Computed values

Task: estimate the r2SCAN meta-GGA result for a V<sub>O</sub><sup>×</sup> center (1-fold site) in Bi<sub>2</sub>GeO<sub>5</sub> (space group #36) (32-atom host supercell).
Answer: theoretical widest gap near the Fermi level 2.807 eV and theoretical gap between filled and empty levels 2.807 eV
As measured, Bi2GeO5 (orthorhombic, Cmc21) has an optical gap of 3.35 eV (powder, nanostructure, from absorption edge near 370 nm, nanosheet microflowers, UV-vis diffuse reflectance).

Q: What does r²SCAN+rVV10 give for W3MoS8 (space group Pmm2)?
A: The theoretical widest gap near the Fermi level is 0.911 eV and the theoretical gap between filled and empty levels is 0.911 eV.
Experiment gives Mo0.25W0.75S2 (alloy, P63/mmc) an optical gap of 1.9 eV (1 layer, reflectance contrast at room temperature).

Task: estimate the DFT (PBEsol) result for Ti substituting for Ta in K2TaNbO6 (space group Pm) (1 in 4).
Answer: theoretical widest gap near the Fermi level 1.919 eV and theoretical gap between filled and empty levels 0.000 eV
In the lab, undoped KTa0.5Nb0.5O3 (alloy) shows a band gap of 3.6 eV.

Q: What does PBEsol+D3 give for Ga<sub>2</sub>SeS (space group #156)?
A: The theoretical widest gap near the Fermi level is 0.981 eV and the theoretical gap between filled and empty levels is 0.981 eV.

Q: What does PBE0@PBE give for Cd₂SeSO₈ (space group Pm, no. 6)?
A: The theoretical widest gap near the Fermi level is 4.829 eV and the theoretical gap between filled and empty levels is 4.829 eV.

Q: What does DFT (PBE) give for an O<sub>F</sub> center in rubidium nickel fluoride (Rb<sub>2</sub>NiF<sub>6</sub>) (space group #225) (16.7% O doping) (remark: doubtful: the result may have an error that comes from the set-up or the analysis)?
A: The theoretical widest gap near the Fermi level is 0.904 eV.

Task: estimate the PBE0 result for Mo2SSe3 (space group P3m1).
Answer: theoretical widest gap near the Fermi level 1.905 eV and theoretical gap between filled and empty levels 1.905 eV

Q: What does PW91 give for ZnGeO<sub>3</sub> ilmenite?
A: The theoretical widest gap near the Fermi level is 2.430 eV and the theoretical gap between filled and empty levels is 2.430 eV.

Q: What does r2SCAN meta-GGA give for a C<sub>N</sub> center (site 4 of 4) in SnMg<sub>2</sub>GeN<sub>4</sub> (space group #7) (12.5% C doping) (remark: doubtful)?
A: The theoretical widest gap near the Fermi level is 0.944 eV.

Task: estimate the DFT (PBE) result for a Zn<sub>In</sub> center (site 2 of 4) in indium aluminum phosphide (In<sub>4</sub>AlP<sub>5</sub>) (space group #160) (8.33% Zn doping).
Answer: theoretical widest gap near the Fermi level 0.784 eV and theoretical gap between filled and empty levels 0.000 eV
In experiments on Al0.2In0.8P (P63mc), the band gap is 1.8 eV (nanostructure, 300 K, broad cathodoluminescence peak assigned to the shell).

Task: estimate the r2SCAN meta-GGA result for a F<sub>O</sub> center (next to 3 In and 1 Mg) in magnesium cadmium indium oxide (MgCdIn<sub>4</sub>O<sub>8</sub>) (space group #216) (6.25% F doping).
Answer: theoretical widest gap near the Fermi level 1.696 eV and theoretical gap between filled and empty levels 0.000 eV

Q: What does HSE06@PBE give for a Ge<sub>i</sub><sup>×</sup> center in Al<sub>2</sub>Ga<sub>2</sub>GeO<sub>8</sub> (space group #12) (26-atom host supercell)?
A: The theoretical widest gap near the Fermi level is 2.283 eV and the theoretical gap between filled and empty levels is 2.283 eV.

Q: What does HSE06 hybrid DFT give for molybdenum tungsten selenide (MoWSe<sub>4</sub>) (space group #164)?
A: The theoretical widest gap near the Fermi level is 1.234 eV and the theoretical gap between filled and empty levels is 1.234 eV.
When Mo0.5W0.5Se2 (monolayer, P63/mmc) is measured, the optical gap is 1.65 eV (monolayer, 12 K, photoluminescence).

Q: What does DFT (PBEsol) give for a N<sub>O</sub> center (4-fold site) in indium aluminum oxide (InAl<sub>3</sub>O<sub>6</sub>) (space group #146) (16.7% N doping)?
A: The theoretical widest gap near the Fermi level is 2.399 eV and the theoretical gap between filled and empty levels is 0.177 eV.

Q: What does HSE03 give for cubic TiSrO<sub>3</sub>?
A: The theoretical widest gap near the Fermi level is 3.175 eV and the theoretical gap between filled and empty levels is 3.175 eV.
Experiment gives it a band gap of 3.2 eV (bulk).

Task: estimate the HSE06 hybrid DFT result for a neutral S-on-Sn antisite in TiSnS3Se (space group P3m1) (24-atom cell).
Answer: theoretical widest gap near the Fermi level 0.852 eV and theoretical gap between filled and empty levels 0.852 eV